{"formula": "cuprite Cu₂O", "xc": "MACE-MPA-0+D3(BJ) (machine-learned potential)", "E_form [eV atom⁻¹]": -0.4, "lab value": "formation enthalpy -166.7 kJ/mol, or -0.5759 eV/atom (cubic, 298 K)"}
{"formula": "Ti₂CN", "sg": "R3̄m", "xc": "PBEsol", "E_form [eV atom⁻¹]": -1.5}
{"formula": "chalcopyrite ZnSnAs2", "sg": "I-42d", "xc": "PBEsol", "E_form [eV atom⁻¹]": -0.1, "lab value": "formation enthalpy -58.6 kJ/mol, or -0.152 eV/atom"}
{"formula": "Co₂Cu", "sg": "P3̄m1", "xc": "PBEsol", "E_form [eV atom⁻¹]": 0.1}
{"formula": "ordered GeTe₀.₂₅Se₀.₇₅", "sg": "R3m", "xc": "PBEsol", "remark": "doubtful: it includes the strain energy of another functional's geometry", "E_form [eV atom⁻¹]": -0.2}
{"formula": "PtNiGeSi", "sg": "Pmc2₁", "xc": "MACE-MPA-0 (machine-learned potential)", "E_form [eV atom⁻¹]": -0.5}
{"formula": "Mg₂Zn₂S₃Se", "sg": "Pmm2", "xc": "PET-OMat-S (machine-learned potential)", "E_form [eV atom⁻¹]": -1.1}
{"formula": "AuNiPdSn", "sg": "P3m1", "xc": "PBEsol", "E_form [eV atom⁻¹]": -0.1}
{"formula": "BaSrCu4O4", "sg": "I-4m2", "xc": "rSCAN", "remark": "doubtful: it includes the strain energy of another functional's geometry", "E_form [eV atom⁻¹]": -1.5}
{"formula": "TaS₂", "sg": "R3̄m", "case": "2D sheet, 1L", "xc": "MS2", "remark": "doubtful: it includes the strain energy of another functional's geometry", "E_form [eV atom⁻¹]": -1.1}
{"formula": "CsK₃SeS₅", "sg": "Cm", "xc": "PBEsol", "E_form [eV atom⁻¹]": -0.8}
{"formula": "InGa3Te4", "sg": "I-42m", "xc": "PET-MAD-S 1.6 (machine-learned potential)", "E_form [eV atom⁻¹]": -0.3}
{"formula": "TiVO4", "sg": "P-421m", "xc": "PBEsol", "E_form [eV atom⁻¹]": -2.8}
{"formula": "MoN", "sg": "P6₃/mmc", "xc": "PET-OMAD-S (machine-learned potential)", "E_form [eV atom⁻¹]": -0.6, "lab value": "MoN (phase not stated): formation enthalpy -70 kJ/mol"}
{"formula": "ZnIn2", "sg": "I4/mcm", "xc": "PET-OMat-S (machine-learned potential)", "E_form [eV atom⁻¹]": 0.0}
{"formula": "ferroelectric LiTaO3", "sg": "R3c", "xc": "r2SCAN+rVV10", "E_form [eV atom⁻¹]": -3.0, "lab value": "formation enthalpy -1416 kJ/mol (rhombohedral, powder, 298 K, oxide melt solution calorimetry with thermochemical cycle)"}
{"formula": "BiSb3Se2Te4", "sg": "Cm", "xc": "RPBE+D3", "remark": "doubtful: it includes the strain energy of another functional's geometry", "E_form [eV atom⁻¹]": -0.2}
{"formula": "FeNiZnSn", "sg": "P4mm", "xc": "PBE", "E_form [eV atom⁻¹]": 0.1}
{"formula": "Al₅Cu₂Ni₃", "sg": "C2/m", "xc": "PBEsol", "E_form [eV atom⁻¹]": -0.5}
{"formula": "LuScSiGeO₇", "sg": "P1", "xc": "PBEsol", "E_form [eV atom⁻¹]": -2.9}
{"formula": "MoSeTe", "sg": "Cm", "xc": "PET-OMAD-S+D3(BJ) (machine-learned potential)", "E_form [eV atom⁻¹]": -0.5}
{"formula": "Ag₂AlGaTe₄", "sg": "I4̄", "xc": "WC", "E_form [eV atom⁻¹]": -0.2}
{"formula": "MgHg2", "sg": "C2/m", "xc": "r2SCAN", "remark": "doubtful: it includes the strain energy of another functional's geometry", "E_form [eV atom⁻¹]": -0.1, "lab value": "MgHg2 (I4/mmm): formation enthalpy -60.5 kJ/mol (298 K, Knudsen effusion mass spectrometry)"}
{"formula": "La₂LuScO₆", "sg": "P3m1", "xc": "PBE", "E_form [eV atom⁻¹]": -3.3}